## trigonal ScGe2SbTe5 (No. 156), -0.8% uniaxial strain along [1-100]
rev-vdW-DF2 results
computed lowest direct band-gap energy E_dir: 0.401 eV

## tetragonal Fe2Co2Au3 (No. 107), on the lattice of Fe2Co2Ni3
DFT-LDA results
net magnetization: 1.0 μ_B/atom

## hexagonal WHfTe4 (No. 187)
rev-vdW-DF2 results
ΔE_f: -0.3 eV atom⁻¹

## PtSe (P63/mmc)
vdW-DF-cx results
remark: doubtful: it includes the strain energy of another functional's geometry
ΔE_f: 0.0 eV atom⁻¹

## trigonal YGe2SbTe5 (No. 156), +2.4% uniaxial strain along [0001], other dimensions held
HSE06@PBE results
computed energy band gap: 0.9 eV

## monoclinic PtAuSi2 (No. 11)
SCAN results
DOS near E_F (about ±0.2 eV): 0.288 states/eV per atom

## MgWO4 (Cmcm)
GGA-PBEsol results
bulk modulus B_0: 62 GPa
observed: MgWO4 (P2/c): bulk modulus = 144 GPa (single crystal, high-pressure single-crystal diffraction of Macavei and Schulz)

## tetragonal LiAgH2 (No. 141)
DFT-LDA results
DOS near E_F (about ±0.2 eV): 0.043 states/eV per atom